{"compound": "tetragonal Cu2GaBS4(100) surface", "space_group": "No. 82", "system": "7.6 Å thick layer", "method": "PBEsol", "ionization energy [eV]": 5.4}
{"compound": "In6Se5S", "space_group": "Cm", "system": "sheet, 2 layers", "method": "PBE+D3(BJ)", "remark": "doubtful", "ionization energy [eV]": 5.7}
{"compound": "orthorhombic GeS", "system": "2D sheet, 1L", "measured": "GeS (orthorhombic (GeS-type, Pnma)): ionisation energy 5.7 eV (photoemission)", "method": "HSE06@PBE", "ionization energy [eV]": 5.4}
{"compound": "tetragonal SiO2(110) surface", "space_group": "No. 82", "system": "18.8 Å thick layer", "measured": "SiO2 (amorphous): ionisation energy 9.4 eV", "method": "PBE+D3(BJ)", "ionization energy [eV]": 8.1}
{"compound": "c-Si(111) surface", "system": "d_slab = 12.6 Å, hydrogen termination", "method": "PBEsol", "ionization energy [eV]": 4.7}
{"compound": "monoclinic Hf2TiS6", "space_group": "No. 12", "system": "2D sheet, 2-layer", "method": "rev-vdW-DF2", "ionization energy [eV]": 6.3}
{"compound": "trigonal Te(0001) surface", "system": "18.0 Å thick layer", "measured": "Te (P3121): ionisation energy 4.9 eV (photoemission threshold)", "method": "PBEsol", "ionization energy [eV]": 5.1}
{"compound": "Hf2ZrSe6", "system": "2D sheet", "method": "r2SCAN", "ionization energy [eV]": 5.8}
{"compound": "wurtzite AlAs(10-10) surface", "space_group": "No. 186", "system": "3.4 Å thick layer", "measured": "AlAs (F-43m): ionisation energy 6 eV", "method": "HSE06", "ionization energy [eV]": 6.1}
{"compound": "tetragonal LiGaS2(110) surface", "space_group": "No. 122", "system": "4.0 Å thick layer", "method": "PBE", "ionization energy [eV]": 6.5}
{"compound": "monoclinic HfTiO4(010) surface", "space_group": "No. 11", "system": "7.7 Å thick layer", "method": "PBEsol", "ionization energy [eV]": 7.5}
{"compound": "monoclinic BiS2(001) surface", "space_group": "No. 12", "system": "4.4 Å thick layer", "method": "PBE", "ionization energy [eV]": 5.6}
{"compound": "Ta2O5", "space_group": "Pmmn", "system": "(010) surface, 19.5 Å film", "method": "PBE0@PBE", "ionization energy [eV]": 7.2}
{"compound": "MgNiO2", "space_group": "R-3m", "system": "(11-20) surface, 4.5 Å film", "method": "PBE", "ionization energy [eV]": 3.9}
{"compound": "InSbSe3", "system": "2D sheet", "method": "PBEsol", "remark": "doubtful", "ionization energy [eV]": 5.8}
{"compound": "polar orthorhombic HfO2(100) surface", "space_group": "No. 29", "system": "5.2 Å thick layer", "method": "rSCAN", "ionization energy [eV]": 7.8}